Calculated properties

When cubic Hf3N4 [I-43d] (+2% biaxial strain in the (111) plane) is calculated with DFT-PBE, the harmonic average of the effective mass of holes over crystal directions is 0.524 m_0 and the ⟨σ∥⟩ (tension positive) is 5.629 GPa.

When Sc2AlIn3N6 [P1] (+1.5% biaxial strain in the (010) plane, other dimensions held) is calculated with CHGNet 0.3.0 (machine-learned potential), the strain energy is 4.974 meV atom⁻¹ and the ⟨σ∥⟩ (tension positive) is 3.541 GPa.

We ran PBE+D3(BJ) on AgSbF2Br2 [P4mm] and found that its lattice constant a is 3.877 angstrom, its c lattice constant is 8.473 angstrom, its mass per unit volume is 5.573 g/cm³, its mean distance to the closest neighbouring atom is 2.483 angstrom, its minimum distance from Sb to its nearest neighbors is 2.173 angstrom and its longest Sb–X distance (X = first-shell neighbor) is 2.173 angstrom.

We ran PBE+D3(BJ) on TaW2SnS8 [Pmm2] and found that its formation energy from the elements is -0.69 eV/atom.

We ran DFT (LDA) on MnCo2Al [I4/mmm] (remark: doubtful: it includes the strain energy of another functional's geometry) and found that its formation energy from the elements is -0.27 eV/atom. When MnCo2Al (alloy, Pm-3m) is measured, the formation enthalpy is -110.4 kJ/mol (298 K, high-temperature direct synthesis calorimetry).

We ran DFT-PBEsol on Ba2YTaF12 [C222] (remark: doubtful: the differences between the cells may be largely numerical noise or rounding) and found that its electron effective mass is 6.67 m_0.

When InPN2 [P3m1] is calculated with SevenNet-l3i5 (machine-learned potential) (remark: doubtful: it relaxed to a cell whose proportions differ from the given one's by over 8%), the formation energy from the elements is 0.46 eV/atom.

We ran PBE0@PBE on BiSeCl [Pnma] and found that its theoretical Eg is 2.90 eV.